With DFT (PBEsol), we obtain for ordered AlP₀.₂₅As₀.₇₅ (Pmm2, no. 25) (+2.25% equibiaxial strain in (001)) a V/N of 22.8 Å³ per atom.
With HSE06@PBE, we obtain for Al₄N₃F₃ (C2, no. 5) (+2% equibiaxial strain in (001)) a calculated min. direct gap of 4.332 eV.
Calculations on an isolated sheet of ordered Sn₀.₅Ge₀.₅Se₂ (under an in-plane biaxial strain of +2.4%) with DFT (PBEsol) yield a reciprocal of the direction-averaged inverse hole effective mass of 0.368 m0, a strain-induced change in total energy of 11.63 meV atom⁻¹ and an average in-plane stress (tensile positive) of 1.935 N/m.
With DFT (PBEsol), we obtain for Cd2Zn2S3Se (P3m1) (+1.2% uniaxial strain along [1-100]) a length of lattice vector a of 4.006 angstrom, a unit-cell parameter c of 13.23 angstrom, a density of 4.835 g/cc, a mean nearest-neighbour distance of 2.407 angstrom, a shortest center-to-vertex distance in the Zn coordination polyhedron of 2.318 angstrom and a longest center-to-vertex distance in the Zn coordination polyhedron of 2.436 angstrom.
Calculations on AlCo (R3̄m, no. 166) with SevenNet-0 (machine-learned potential) (remark: without LO-TO splitting) yield a maximum zone-center phonon frequency (no LO-TO splitting) of 363 1/cm.
With DFT (PBE), we obtain for Fe2PBi (P-6m2) (at 5 GPa) (remark: doubtful) a length of lattice vector a of 3.258 angstrom, a unit-cell parameter c of 6.558 angstrom, a density of 9.685 g/cc, a shortest center-to-vertex distance in the Bi coordination polyhedron of 2.758 angstrom, a longest center-to-vertex distance in the Bi coordination polyhedron of 2.758 angstrom and a change in cell volume of -4.384 %.
With AM05, we obtain for BaAg2S2 (P-3m1) a V/N of 23.0 Å³ per atom. Experiment gives it a volume of 23.97 Å³/atom (diffraction).
Calculations on BaNi₂As₂ (C2/m, no. 12) (+2.4% equibiaxial strain in (001)) with DFT (PBEsol) yield a density of electronic states g(E) within roughly 0.2 eV on either side of the Fermi level of 0.710 states/eV per atom, a strain-induced change in total energy of 7.802 meV atom⁻¹ and a mean in-plane normal stress in the tension-positive convention of 2.946 GPa.
With MACE-MPA-0 (machine-learned potential), we obtain for Fe₈PtNi₃ (P3̄m1, no. 164) (-0.75% [0001] uniaxial strain) a V/N of 12.3 Å³ per atom.
Calculations on ZrVS₂Se₂ (Pm, no. 6) with PBE+D3(BJ) yield a V/N of 20.1 Å³ per atom.
Calculations on orthorhombic perovskite sodium tantalum oxide (Pnma, no. 62) with HSE06@PBE yield a calculated bandgap energy of 4.51 eV. Experiment gives it a band gap of 4.0 eV (perovskite, approximate).
With DFT (r2SCAN), we obtain for an isolated sheet of GeO (germanium(II) oxide) an E_vac − E_CBM of 2.86 eV.
Calculations on Cu₂ZnPbO₄ (P3̄m1, no. 164) with PBE+U yield a density of electronic states g(E) within roughly 0.2 eV on either side of the Fermi level of 0.858 states/eV per atom and a maximum local spin moment of 0.000 μ_B.
Calculations on Pd3Au3Sn2 (R-3m) with revTPSS yield a density of electronic states g(E) within roughly 0.2 eV on either side of the Fermi level of 0.391 states/eV per atom.
With DFT-LDA, we obtain for GeSi3 (Cm) a reciprocal of the direction-averaged inverse hole effective mass of 0.187 m0.
With DFT (PBE), we obtain for an isolated sheet of BSb (boron antimonide) an ionization potential of 4.61 eV.
With PET-OMat-S (machine-learned potential), we obtain for Li₂IrWO₆ (R3̄, no. 148) a B_0 of 153 GPa.
Calculations on monoclinic NaOH (P21/m) (-1% uniaxial strain along [100]) with DFT (PBE) yield a longest center-to-vertex distance in the Na coordination polyhedron of 2.440 angstrom and a mean transverse normal strain of 0.261 %.
With DFT (PBEsol), we obtain for LiInS2 (P3m1) a reciprocal of the direction-averaged inverse hole effective mass of 0.795 m0, a polycrystalline shear modulus in the Voigt-Reuss-Hill approximation of 14.33 GPa, a polycrystalline Young's modulus (Hill) of 38.05 GPa, an elastic modulus C11 of 69.80 GPa and an elastic modulus C12 of 35.74 GPa.
Calculations on GeSi₅ (P3m1, no. 156) (+0.75% equibiaxial strain in (0001)) with GFN1-xTB (tight binding) yield a V/N of 22.6 Å³ per atom.
Calculations on ordered CsCl₀.₅Br₀.₅ (C2/m, no. 12) (+0.8% equibiaxial strain in (001)) with PET-OMat-S (machine-learned potential) yield a strain-induced change in total energy of 0.380 meV atom⁻¹ and a mean in-plane normal stress in the tension-positive convention of 0.160 GPa.
Calculations on Fe₉PtPdNi (Amm2, no. 38) with DFT (PBEsol) yield a longest center-to-vertex distance in the Fe coordination polyhedron of 2.643 angstrom.
With DFT (r2SCAN), we obtain for Sr3CrN3 (P63/m) (at 5 GPa) a calculated bandgap energy of 0.00 eV.
With DFT (PBEsol), we obtain for TlSrHg₂ (Fm3̄m, no. 225) a lowest ω_opt(Γ) (< 0 if imaginary) of 60.60 1/cm.
Calculations on Zr₂As₃PS₁₂ (Pm, no. 6) (+1.5% [001]/[010] shear strain) with DFT (PBE) yield a lowest ω_opt(Γ) (< 0 if imaginary) of 50.34 1/cm.
Calculations on ZnSnO₃ (zinc tin trioxide) (Ibam, no. 72) with mBJ yield a m_e* of 0.44 m0.
Calculations on YVO₃ (Pm3̄m, no. 221) with PET-OMat-S (machine-learned potential) yield a V/N of 11.8 Å³ per atom. In the lab, YVO3 (Pnma) shows a volume of 11.14 Å³/atom (diffraction).
Calculations on Ti₃Mo₃C₄Si₂ (P3m1, no. 156) with SevenNet-l3i5 (machine-learned potential) yield a lowest ω_opt(Γ) (< 0 if imaginary) of 49.94 1/cm.
With r2SCAN+rVV10, we obtain for PtPdGeSi (Pm) a density of electronic states g(E) within roughly 0.2 eV on either side of the Fermi level of 0.262 states/eV per atom.
Calculations on NiCl₂ (nickel dichloride) (P3̄m1, no. 164) with vdW-DF-cx yield a formation energy of -0.85 eV atom⁻¹. As measured, NiCl2 (trigonal, R-3m) has a formation enthalpy of -305 kJ/mol (298 K).
With PBE+D3(BJ), we obtain for 3C-germanium carbide (+3.6% [111] uniaxial strain) an ε(0) of 11.4.
Calculations on B20 ruthenium monosilicide with DFT (r2SCAN) yield a Hill-averaged Poisson ratio of 0.284, a polycrystalline P-wave velocity of 6.731 km s⁻¹, a S-wave velocity of the polycrystalline material of 3.698 km s⁻¹ and an elastic Debye temperature θ_D of 521.3 K.